Simulation summary

At the DFT (PBEsol) level, CaFe2PAs (I4mm) (-1% uniaxial strain along [100]) shows a cell length c of 10.03 Å, a D<sub>calc</sub> of 5.752 g/cm3, an avg. NN distance r<sub>NN</sub> of 2.372 Å, a minimum distance from P to its nearest neighbors of 2.172 Å, a longest P bond length in the first coordination shell of 2.183 Å and a mean strain normal to the load axis of 0.317 %.

According to r2SCAN meta-GGA, Nb2HfN3 (Immm) (at 3 GPa) has a calculated energy gap of 0.00 eV.

At the SevenNet-l3i5 (machine-learned potential) level, trigonal cesium antimony iodide (P-3m1, trigonal) (ε<sub>biax</sub> = +0.8% in the (0001) plane) shows a strain energy of 0.197 meV atom⁻¹ and an average in-plane normal stress (+ tensile, − compressive) of 0.075 GPa.

At the DFT (PBEsol) level, WVO4 (Cmmm) (spins ferromagnetic) shows a density of states within about 0.4 eV of the Fermi energy of 0.519 states/eV per atom, an electron spin polarization in an energy window around E<sub>F</sub> of 41.57 % and a maximum local spin moment of 1.602 μB.

According to DFT (PBEsol), Cs3MgCl5 (I4/mcm) has a D<sub>calc</sub> of 3.261 g/cm3, an avg. NN distance r<sub>NN</sub> of 2.829 Å, a lattice parameter a of 9.103 Å, a cell length c of 14.76 Å and an average distance from the Mg site to its 4 nearest neighbors of 2.321 Å.

Experimentally, GeO2 (P42/mnm) has a formation enthalpy of -580 kJ/mol (α, tetragonal). At the DFT (PBE) level, rutile germanium dioxide (P4<sub>2</sub>/mnm, tetragonal) shows a formation enthalpy of -1.61 eV/atom.

At the DFT (PBE) level, Au2Ga5 (I4/mmm) (at 8 GPa) shows a lattice parameter a of 2.963 Å, a cell length c of 26.59 Å, a D<sub>calc</sub> of 10.56 g/cm3, an avg. NN distance r<sub>NN</sub> of 2.816 Å and an average distance from the Ga site to its 12 nearest neighbors of 2.878 Å.

According to MS2, orthorhombic TiW<sub>2</sub>ZrSi<sub>4</sub> (Pmm2, orthorhombic) (remark: doubtful: it includes the strain energy of another functional's geometry) has a formation enthalpy of -0.14 eV/atom.

According to r2SCAN meta-GGA, orthorhombic PtCu<sub>5</sub>Al<sub>6</sub> (Pmmm, orthorhombic) (remark: doubtful: the k-mesh, or the interpolation on it, may be too coarse) has a lattice parameter a of 3.158 Å, a b lattice parameter of 5.960 Å and a cell length c of 8.428 Å.

At the r2SCAN meta-GGA level, tetragonal Pb<sub>3</sub>Cd<sub>3</sub>S<sub>2</sub>Se<sub>4</sub> (P4mm, tetragonal) (under biaxial strain of +1.6% in the (110) plane, other dimensions fixed) (remark: doubtful: the result may have an error that comes from the set-up or the analysis) shows a longest Pb bond length in the first coordination shell of 3.432 Å.

According to r2SCAN meta-GGA, a two-dimensional structure of TaRe<sub>2</sub>S<sub>5</sub>Se (remark: doubtful) has a work function of 4.72 eV.

Experiment gives Al0.5In0.5P (alloy, F-43m) a smallest direct gap of 2.61 eV (film, 6e+17 carriers per cm³, p-type cladding layer in laser structure, photoreflectance). At the PBE+rVV10L level, InAlP2 (F-43m) shows a calculated direct gap E<sub>g</sub>,dir of 1.233 eV.

According to DFT (PBE), triclinic AgNbOH<sub>3</sub> (P-1, triclinic) has a formation enthalpy of -0.36 eV/atom.

According to PET-OMat-S (machine-learned potential), hexagonal LiNbNCl (P-6m2, hexagonal) (at a pressure of 6 GPa) has an average volume per atom of 12.6 Å^3/atom.

At the PET-OMat-S (machine-learned potential) level, orthorhombic CuIrAl (Pmmm, orthorhombic) shows a formation enthalpy of -0.29 eV/atom.

According to DFT (PBE), rhombohedral ScGaMgO<sub>4</sub> (R3m, rhombohedral) has a CBM effective mass of 0.41 m0.

At the AM05 level, Cu3Au-type Pt<sub>3</sub>Zn shows a density of states within about 0.2 eV of the Fermi energy of 0.842 states/eV per atom and an average band velocity magnitude at E<sub>F</sub> of 4.534 10⁵ m/s.

According to HSE06@PBE, InGaAl2N4 (#6) has a calculated energy gap of 2.72 eV.

According to r2SCAN meta-GGA, monoclinic Cd<sub>3</sub>In<sub>2</sub>SiO<sub>8</sub> (Cm, monoclinic) (remark: doubtful: it includes the strain energy of another functional's geometry) has a formation enthalpy of -1.75 eV/atom.

In experiments on Si (Fd-3m), the transverse speed of sound is 5.32 km/s (298 K, quasi-isotropic). In experiments on Si (cubic, Fd-3m), the Debye temperature is 645 K (single crystal). At the CHGNet 0.3.0 (machine-learned potential) level, hexagonal diamond silicon (P6<sub>3</sub>/mmc, hexagonal) shows a transverse acoustic velocity v<sub>T</sub> in polycrystalline form of 4.522 km/s and a θ<sub>D</sub> from elastic constants of 548.8 K.

According to PBE+D3(BJ), pyrochlore indium germanate has a CBM effective mass of 0.19 m0.

As measured, AgCl (Fm-3m) has a volume of 21.33 Å³/atom (diffraction). At the r2SCAN+D3(BJ) level, rock-salt AgCl (Fm-3m) shows an average volume per atom of 20.8 Å^3/atom.

At the DFT (PBE) level, trigonal Ga<sub>5</sub>AlN<sub>6</sub> (P31m, trigonal) (-1% uniaxial strain parallel to [11-20]) shows a harmonic average of the effective mass of holes over crystal directions of 0.488 m0, a strain energy of 1.060 meV atom⁻¹ and a σ<sub>uniaxial</sub> (tensile > 0) of -2.833 GPa.

According to DFT (PBE), hexagonal Cs<sub>6</sub>Se<sub>2</sub>ICl (P-6m2, hexagonal) has a calculated energy gap of 1.65 eV.

Experimentally, MgZn3O4 (alloy, P63mc) has a band gap of 3.83 eV (film, optical absorption). At the vdW-DF-cx level, MgZn3O4 (Amm2) (-0.8% uniaxial strain along [010]) shows a calculated direct gap E<sub>g</sub>,dir of 1.288 eV.

At the SCAN level, orthorhombic ZrFePd (Imma, orthorhombic) shows a calculated energy gap of 0.00 eV.

At the DFT-LDA level, tetragonal RuNiAl<sub>2</sub> (P4/mmm, tetragonal) (+1.2% uniaxial strain parallel to [001]) shows a mean strain normal to the load axis of -0.349 %.

At the PET-OMAD-S (machine-learned potential) level, Pb3Si5 (R3m) shows an average volume per atom of 26.8 Å^3/atom.

At the DFT (PBE) level, orthorhombic Ga<sub>3</sub>AlAs<sub>4</sub> (Amm2, orthorhombic) shows a harmonic average of the effective mass of holes over crystal directions of 0.077 m0.

According to DFT (PBE), YTlOSe (Pmm2) (+1.6% biaxial strain in the (010) plane) (remark: doubtful) has a harmonic average of the effective mass of holes over crystal directions of 0.612 m0.

At the PW91 level, cubic TiPtSi (F-43m, cubic) (under biaxial strain of -2.4% in the (001) plane, other dimensions fixed) shows a calculated energy gap of 0.85 eV.

At the DFT (PBE) level, cubic Sn<sub>3</sub>SiC<sub>4</sub> (P-43m, cubic) (ε<sub>biax</sub> = +1.2% in the (001) plane) shows a low-frequency dielectric constant of 13.8.